{"compound": "tetragonal Ta2Ru5Co", "space_group": "P4/mmm, no. 123", "system": "-1.5% biaxial strain parallel to (100)", "method": "DFT (r2SCAN)", "atomic volume [Å^3/atom]": 14.0}
{"compound": "Mn2Pd3Ni3", "space_group": "Pmmm", "method": "DFT (r2SCAN)", "net spin moment [μB/atom]": 1.37}
{"compound": "orthorhombic SnPtS4", "space_group": "Imma, no. 74", "method": "DFT (PBEsol)", "theoretical bandgap energy [eV]": 0.63}
{"compound": "trigonal LaAuCdAs2", "space_group": "P3m1, no. 156", "method": "DFT (PBEsol)", "remark": "without LO-TO splitting", "maximum zone-center phonon frequency (no LO-TO splitting) [cm⁻¹]": 177}
{"compound": "Ba3Mo2O9", "space_group": "R-3m", "method": "GW (G0W0@r²SCAN)", "theoretical minimum vertical band gap [eV]": 3.620}
{"compound": "hexagonal zinc telluride (ZnTe)", "space_group": "P6422, no. 181", "system": "at 6 GPa", "method": "DFT (r2SCAN)", "electron effective mass [m₀]": 0.24, "measured": "ZnTe (F-43m) at ambient pressure: electron mass 0.13 m_e"}
{"compound": "tetragonal V2GaS4", "space_group": "I41/amd, no. 141", "method": "DFT (PBEsol)", "remark": "without LO-TO splitting", "maximum zone-center phonon frequency (no LO-TO splitting) [cm⁻¹]": 386}
{"compound": "wurtzite aluminum phosphide", "space_group": "P63mc, no. 186", "system": "(0001) in-plane biaxial strain of -2.25%, no out-of-plane cell relaxation", "method": "DFT (PBEsol)", "low-frequency dielectric constant": 10.4, "measured": "unstrained AlP (zincblende, F-43m): static permittivity 9.8 (298 K)"}
{"compound": "trigonal Ba2Al3InO8", "space_group": "P3, no. 143", "system": "cell parameters taken from Ba2Al3GaO8", "method": "DFT (r2SCAN)", "theoretical minimum vertical band gap [eV]": 3.619}
{"compound": "orthorhombic HfTiVN4", "space_group": "Cmc21, no. 36", "method": "PET-OMat-S (machine-learned potential)", "VRH shear modulus G [GPa]": 145.9, "Young's modulus (Voigt–Reuss–Hill average) [GPa]": 351.1, "Poisson's ratio ν_H in the Hill approximation": 0.204, "longitudinal sound velocity v_l (polycrystalline) [km s⁻¹]": 7.084, "speed of sound (shear waves, polycrystal) [km s⁻¹]": 4.322, "Debye temperature derived from elastic moduli [K]": 656.9}
{"compound": "hexagonal YCo2Mg3", "space_group": "P6/mmm, no. 191", "method": "r²SCAN+rVV10", "net spin moment [μB/atom]": 0.53}
{"compound": "TaCu2Al5", "space_group": "I4/mmm", "system": "at 6 GPa", "method": "SCAN", "electronic density of states near the Fermi level (within about 0.2 eV) [states/eV per atom]": 0.337}
{"compound": "ScSnN2", "space_group": "P4/mmm", "method": "DFT (PBEsol)", "atomic volume [Å^3/atom]": 12.4}
{"compound": "monoclinic Sc4SnAsTe2", "space_group": "P2/m, no. 10", "method": "DFT (PBEsol)", "frequency of the lowest Γ-point optical mode (negative values denote imaginary frequencies) [cm⁻¹]": 70.16}
{"compound": "monoclinic In2Zr2Se3S3", "space_group": "Pm, no. 6", "method": "rev-vdW-DF2", "electronic density of states near the Fermi level (within about 0.2 eV) [states/eV per atom]": 0.549}
{"compound": "YRu", "space_group": "Pm-3m", "system": "-0.75% uniaxial strain along [111]", "method": "WC", "atomic volume [Å^3/atom]": 19.0}
{"compound": "tetragonal Cs4RbCuO2Se", "space_group": "P4/mmm, no. 123", "method": "DFT (PBEsol)", "electron effective mass [m₀]": 0.46}
{"compound": "cubic perovskite silver tantalate", "method": "hybrid DFT (HSE06)", "theoretical minimum vertical band gap [eV]": 3.774, "direction-averaged hole mass m_h (harmonic mean) [m₀]": 1.506, "VRH shear modulus G [GPa]": 105.4, "Young's modulus (Voigt–Reuss–Hill average) [GPa]": 273.7, "C11 [GPa]": 464.1, "C12 [GPa]": 107.8}
{"compound": "Ge7C", "space_group": "P-43m", "method": "GFN1-xTB (tight binding)", "electronic density of states near the Fermi level (within about 0.2 eV) [states/eV per atom]": 0.093, "VRH shear modulus G [GPa]": 36.11, "Young's modulus (Voigt–Reuss–Hill average) [GPa]": 94.74, "C11 [GPa]": 125.0, "C12 [GPa]": 63.36, "C44 [GPa]": 40.16}
{"compound": "α-titanium(III) oxide", "system": "+3% [1-100] uniaxial strain", "method": "GFN1-xTB (tight binding)", "electronic density of states near the Fermi level (within about 0.2 eV) [states/eV per atom]": 1.896, "strain energy E_s [meV/atom]": 4.278, "σ (uniaxial, tension positive) [GPa]": 4.754}
{"compound": "monoclinic Mo2VSe6", "space_group": "C2/m, no. 12", "method": "PBEsol+DMFT", "largest persistent d-electron local moment in the paramagnet [Bohr magnetons]": 0.633, "maximum short-time (τ = 0) d-shell moment [Bohr magnetons]": 1.877, "quasiparticle mass enhancement factor m*/m_b": 1.481}
{"compound": "orthorhombic Cd2LaPt", "space_group": "Cmcm, no. 63", "method": "PET-MAD-S 1.6 (machine-learned potential)", "remark": "without LO-TO splitting", "maximum zone-center phonon frequency (no LO-TO splitting) [cm⁻¹]": 134}
{"compound": "CrCu2", "space_group": "I4/mmm", "method": "DFT (LDA)", "remark": "not the ground state; doubtful", "electronic density of states near the Fermi level (within about 0.2 eV) [states/eV per atom]": 0.815, "Fermi velocity averaged over the Fermi surface [10⁵ m/s]": 3.489}
{"compound": "monoclinic C8H18N2Te4", "space_group": "C2/m, no. 12", "system": "at 1 GPa", "method": "r²SCAN+D3(BJ)", "density [g/cm³]": 2.875, "⟨d_NN⟩ [Å]": 1.227, "distance from carbon to the closest atom in its first coordination shell [Å]": 1.087, "largest C–ligand distance in the first coordination shell [Å]": 1.493, "ΔV/V [%]": -14.73}